DFT results

Pd10Au2SeS (I4/mmm), +2% uniaxial strain along [001], other dimensions held; vdW-DF2; electronic DOS in a window of about ±0.4 eV centered on the Fermi energy: 0.656 states/eV per atom
In3AlN2As2 (Cm); r2SCAN; unit-cell parameter a: 14.34 Å; lattice parameter b: 3.675 Å; length of lattice vector c: 6.718 Å; D_calc: 5.782 g/cc; average nearest-neighbour interatomic distance: 2.216 Å; angle between the a and c axes of the conventional cell: 117.0 degrees
tetragonal ordered Zn0.4Hg0.6Te (I-4m2, tetragonal), constrained to the Cd2Hg3Te5 lattice; PBEsol; elastic tensor component C44: 22.40 GPa; νH: 0.262; polycrystalline longitudinal elastic wave velocity vl: 2.797 km/s; polycrystalline shear wave velocity: 1.589 km/s; elastic-constant Debye temperature TD: 161.6 K
L12 Fe3Ga (Pm-3m, cubic), uud spin arrangement; SOGGA; magnetic moment: 0.45 Bohr magnetons per atom
cubic Ba2GaNbO6 (barium gallium niobium oxide) (Fm-3m, cubic); PBEsol; mean atomic volume: 12.9 Å³ per atom
4H-germanium carbide, ε = -4.5% along [0001], all other strain components zero; r2SCAN; electron band mass: 0.33 m₀
rhombohedral carbon dioxide (R-3m, rhombohedral); rVV10 (remark: doubtful: two programs disagree under rVV10); mean atomic volume: 13.7 Å³ per atom [measured: CO2 (Pa-3): volume = 14.82 Å³/atom (150 K, diffraction)]
tetragonal Gd2MoO6 (gadolinium molybdenum oxide) (I-42m, tetragonal), pressure: 16 GPa; M06-SX; maximum spin magnetic moment on a single atom: 6.883 Bohr magnetons
orthorhombic C3 Ge3 Si4 Sn2 (Pmm2, orthorhombic), -2% (010) biaxial strain; HSE06; calculated energy gap: 0.00 eV
NiAgCuAl (Pmmm); PBEsol; mean atomic volume: 13.0 Å³ per atom
orthorhombic Ti-Fe compound Ti5Fe3 (Cmmm, orthorhombic); PBEsol (remark: without LO-TO splitting); highest optical phonon frequency at Γ: 332 cm⁻¹
orthorhombic potassium niobate, pressure: 5 GPa; RS-DDH; calculated minimum vertical band gap: 4.467 eV
cubic LaMn7O12; HSE06; magnetic moment: 1.40 Bohr magnetons per atom [measured: LaMn7O12 (C2/m): net moment = 0.2 μB/atom (a remanent moment, at a low temperature, by magnetisation measurements, on a polycrystal)]
Ru2Co2Cu (I4mm); r2SCAN; magnetic moment: 0.82 Bohr magnetons per atom
Ag2CuAsS4 (Aem2); PBEsol; mean atomic volume: 20.5 Å³ per atom
triclinic C17H13F3O5S (P-1, triclinic), pressure: 2 GPa; HSE06+D3(BJ) (remark: doubtful: the cell isn't fully relaxed); lowest zone-center optical phonon frequency (negative if imaginary): 34.03 cm⁻¹